Simulation summary

Formula & Symmetry & Method & Result & measured \\
\hline
strontium chromium oxide (Sr$_{3}$Cr$_{2}$O$_{7}$) & I4/mmm & r²SCAN+U with independent particles and r²SCAN+U's gap, at long wavelengths & long-wavelength birefringence in the independent-particle approximation 0.464; index of refraction n(λ → ∞) at the independent-particle level 2.67 & - \\
orthorhombic dicalcium silicide & - & r²SCAN+rVV10 with independent particles and HSE06's gap, at long wavelengths & long-wavelength birefringence in the independent-particle approximation 0.104; index of refraction n(λ → ∞) at the independent-particle level 3.57 & Ca2Si (Pnma): refractive index = 3.53 (film, transmission and reflection spectra) \\
calcium tin telluride (CaSn$_{4}$Te$_{5}$) & R$\bar{3}$m & r²SCAN+rVV10 with independent particles and HSE06's gap, at long wavelengths & long-wavelength birefringence in the independent-particle approximation 0.329; index of refraction n(λ → ∞) at the independent-particle level 4.99 & - \\
strontium copper zirconium sulfide (Sr$_{2}$Cu$_{2}$ZrS$_{5}$) & C2/m & r²SCAN with independent particles and HSE06's gap, at long wavelengths & long-wavelength birefringence in the independent-particle approximation 0.325; index of refraction n(λ → ∞) at the independent-particle level 2.75 & - \\
lithium tantalum oxide (Li$_{8}$TaO$_{6}$) & P$\bar{1}$ & r²SCAN with independent particles and HSE06's gap, at long wavelengths & long-wavelength birefringence in the independent-particle approximation 0.045; index of refraction n(λ → ∞) at the independent-particle level 1.84 & - \\
KGdCuO3 & Immm & r²SCAN+U with independent particles and r²SCAN+U's gap, at long wavelengths & long-wavelength birefringence in the independent-particle approximation 0.242; index of refraction n(λ → ∞) at the independent-particle level 2.13 & - \\
rubidium antimonide (RbSb) & P2$_{1}$2$_{1}$2$_{1}$ & an independent-particle absorption spectrum (r²SCAN, shifted to HSE06's gap) & long-wavelength birefringence in the independent-particle approximation 0.513; variation of the optical absorption onset with polarisation 0.48 eV; index of refraction n(λ → ∞) at the independent-particle level 2.72; IPA optical dielectric constant 7.38; calculated absorption onset offset E$_{onset}$ − E$_{g}$ 0.03 eV & - \\
alpha-bismuth triborate & C2 & r²SCAN with independent particles and HSE06's gap, at long wavelengths & long-wavelength birefringence in the independent-particle approximation 0.112; index of refraction n(λ → ∞) at the independent-particle level 1.77 & refractive index = 1.757 (single crystal, at 1064 nm, least principal value, 298 K) \\
ordered CdTe$_{0.2}$S$_{0.8}$ & I$\bar{4}$ & r²SCAN with independent particles and HSE06's gap, at long wavelengths & long-wavelength birefringence in the independent-particle approximation 0.002; index of refraction n(λ → ∞) at the independent-particle level 2.39 & - \\
zirconium vanadium oxide (ZrVO$_{4}$) & P2/c & r²SCAN with independent particles and HSE06's gap, at long wavelengths & long-wavelength birefringence in the independent-particle approximation 0.124; index of refraction n(λ → ∞) at the independent-particle level 2.26 & - \\
aluminum telluride (Al$_{2}$Te$_{5}$) & C2/m & r²SCAN with independent particles and HSE06's gap, at long wavelengths & long-wavelength birefringence in the independent-particle approximation 1.030; index of refraction n(λ → ∞) at the independent-particle level 3.40 & - \\
copper nickel manganese oxide (CuNiMnO$_{4}$) & P4$_{3}$22 & r²SCAN+U with independent particles and r²SCAN+U's gap, at long wavelengths & long-wavelength birefringence in the independent-particle approximation 0.030; index of refraction n(λ → ∞) at the independent-particle level 2.94 & - \\